Simulation summary

Cu2VTe3Se (Cm) by LDA+U → average DOS within approximately ±0.2 eV of the Fermi level 0.569 states/eV per atom
CuCo<sub>4</sub>NiGa<sub>2</sub> intermetallic (#166) by r2SCAN meta-GGA → formation energy -0.02 eV per atom
C6H18BGaO (P21/c), at 1 GPa by r2SCAN+D3(BJ)-ATM (remark: doubtful: the cell isn't fully relaxed) → theoretical direct gap E<sub>g</sub>,dir 6.148 eV
Mo2RhNi (Pmmn) by OFR2 (remark: doubtful: it includes the strain energy of another functional's geometry) → formation energy -0.11 eV per atom
HfMnC (P-62m), -2.4% biaxial strain in the (0001) plane by revTPSS → theoretical energy band gap 0.00 eV
C<sub>7</sub>H<sub>7</sub>NO<sub>2</sub>S<sub>4</sub> (#14) by rVV10 (remark: doubtful) → direction-averaged hole mass m<sub>h</sub> (harmonic mean) 4.384 m_0
NaAg<sub>3</sub>C<sub>4</sub>N<sub>4</sub>S<sub>4</sub> (#1) by PET-OMAD-S (machine-learned potential) → wavenumber of the lowest-lying optical phonon at the Brillouin zone centre (negative if imaginary) 28.77 1/cm
lead tin oxide PbSnO<sub>3</sub> (#87), at 5 GPa by DFT (PBEsol) → volume 15.0 Å3/atom [observed: PbSnO3 (Fd-3m) at ambient pressure: volume = 15.39 Å³/atom (diffraction)]
Sn<sub>2</sub>NbSe<sub>3</sub>Te<sub>3</sub> (#156) by rev-vdW-DF2 → formation energy -0.30 eV per atom
Rb3NbO4 (I-42m), +3% biaxial strain in the (100) plane by DFT (PBEsol) → elastic strain energy 4.540 meV per atom, half-trace of the in-plane stress tensor (compression negative) 1.041 GPa
C2Cl4N3P (Cmcm), +0.5% biaxial strain in the (001) plane by rev-vdW-DF2 → direction-averaged hole mass m<sub>h</sub> (harmonic mean) 1.711 m_0, elastic strain energy 0.082 meV per atom, half-trace of the in-plane stress tensor (compression negative) 0.169 GPa
CaLa2TiO6 (R-3), on the lattice of CaLa2ZrO6 by HSE06 hybrid DFT → theoretical direct gap E<sub>g</sub>,dir 4.790 eV, median of the optical transition energies 9.187 eV
hafnium titanium molybdenum nitride HfTiMo<sub>2</sub>N<sub>2</sub> (#6), sheared by +6.75% between the [001] and [010] axes by HSEsol → average DOS within approximately ±0.2 eV of the Fermi level 0.334 states/eV per atom
BaCuGa<sub>3</sub> intermetallic (#107), biaxially strained by +0.8% in the (001) plane by r2SCAN meta-GGA → average DOS within approximately ±0.2 eV of the Fermi level 0.399 states/eV per atom, elastic strain energy 0.771 meV per atom, half-trace of the in-plane stress tensor (compression negative) 0.636 GPa
Sr3In2O6 (I4/mmm) by TM → median of the optical transition energies 7.037 eV
anatase TiO<sub>2</sub>, sheared by +2.25% between the [001] and [100] axes by DFT (PBEsol) → direction-averaged hole mass m<sub>h</sub> (harmonic mean) 1.425 m_0, elastic strain energy 0.836 meV per atom, shear stress τ 1.056 GPa [observed: unstrained TiO2 (anatase, I41/amd): hole mass = 0.8 m_e (298 K)]
Al2GeSe (I-42d) by DFT (PBEsol) → Debye temperature from elastic wave velocities 336.1 K
yttrium cobalt nickel silicide Y<sub>2</sub>CoNi<sub>4</sub>Si<sub>3</sub> (#115) by SOGGA → volume 14.3 Å3/atom
Zr3NbAl2C2 (P3m1) by PET-OMat-S (machine-learned potential) → volume 16.7 Å3/atom
silver cerium nitride Ag<sub>2</sub>CeN<sub>2</sub> (#164), biaxially strained by -2.4% in the (0001) plane by HSE06 hybrid DFT → theoretical energy band gap 0.00 eV
In<sub>4</sub>AlN<sub>3</sub>Sb<sub>2</sub> (#44) by HSE06 hybrid DFT → formation energy 0.02 eV per atom
Fe2Mn3Pt2Ni (Pmm2) by SCAN+rVV10 → net magnetic moment μ 1.88 μ_B/atom
CdHg3S4 (Pmm2) by DFT-LDA (remark: doubtful: it includes the strain energy of another functional's geometry) → total energy with respect to the I-42m-ordered phase -0.864 meV per atom
Y<sub>6</sub>As<sub>2</sub>P<sub>3</sub>Te (#12) by MACE-MPA-0 (machine-learned potential) → volume 24.5 Å3/atom
SiBi<sub>4</sub>Se<sub>7</sub> (#164) by vdW-DF-C09 → theoretical direct gap E<sub>g</sub>,dir 0.445 eV
La<sub>2</sub>STeH<sub>2</sub> (#164), under uniaxial strain of +3% in the [1-100] direction, other dimensions fixed by DFT (PBEsol) → theoretical energy band gap 1.61 eV
RhNi4 (I4/mmm), +2% biaxial strain in the (001) plane, other dimensions held by r2SCAN meta-GGA → average DOS within approximately ±0.2 eV of the Fermi level 1.172 states/eV per atom, spin polarization near the Fermi level -70.11 %, maximum local spin moment 0.910 μB, element-resolved orbital moment for the most magnetic element 0.065 μB, elastic strain energy 13.56 meV per atom, half-trace of the in-plane stress tensor (compression negative) 8.835 GPa
CrRh intermetallic (#221) by MACE-MPA-0 (machine-learned potential) → volume 14.1 Å3/atom
Sn<sub>4</sub>Se<sub>3</sub>SC<sub>4</sub>N<sub>4</sub>F<sub>4</sub> (#6), biaxially strained by -1.5% in the (001) plane by evGW0@r2SCAN → theoretical energy band gap 4.26 eV
Cs2NaIrCl6 (#225), constrained to the Cs2AgIrCl6 lattice by DFT (PBEsol) → average electron effective mass 0.63 m_0
Co<sub>3</sub>CuInBi intermetallic (#156) by AM05 → theoretical energy band gap 0.00 eV
IrRhCoCu intermetallic (#156) by SevenNet-l3i5 (machine-learned potential) → wavenumber of the lowest-lying optical phonon at the Brillouin zone centre (negative if imaginary) 59.08 1/cm